First-principles data

diiron phosphide (P6̄2m) / r2SCAN0 / V/N: 13.1 A^3/atom; vs measured: volume = 11.46 Å³/atom (diffraction)
spinel CdCr2Se4 (Fd-3m) / RPBE / V/N: 23.7 A^3/atom; vs measured: volume = 22.12 Å³/atom (diffraction)
AlNiY (P6̄2m) / r2SCAN / V/N: 18.0 A^3/atom
rhombohedral caesium germanium chloride / revTPSS / V/N: 33.2 A^3/atom
RbOs2O6 (Fd-3m) / rVV10 / V/N: 14.9 A^3/atom; vs measured: volume = 14.37 Å³/atom (300 K, diffraction)
AuSc (Pm3̄m) / r2SCAN0 / V/N: 19.3 A^3/atom; vs measured: volume = 19.14 Å³/atom (diffraction)
ErCl3 (C2/m) / PBEsol / V/N: 31.8 A^3/atom
rutile SnO2 (P42/mnm) / r2SCANh / V/N: 11.9 A^3/atom; vs measured: volume = 11.92 Å³/atom (diffraction)
LuNiC2 (Amm2) / r2SCANh / V/N: 11.4 A^3/atom
CdMg₃ (P6₃/mmc) / HSEsol / V/N: 21.3 A^3/atom
tetragonal CsPb2Br5 (I4/mcm) / vdW-DF3-opt2 / V/N: 33.2 A^3/atom
zinc disulfide (Pa3̄) / revTPSS / V/N: 17.5 A^3/atom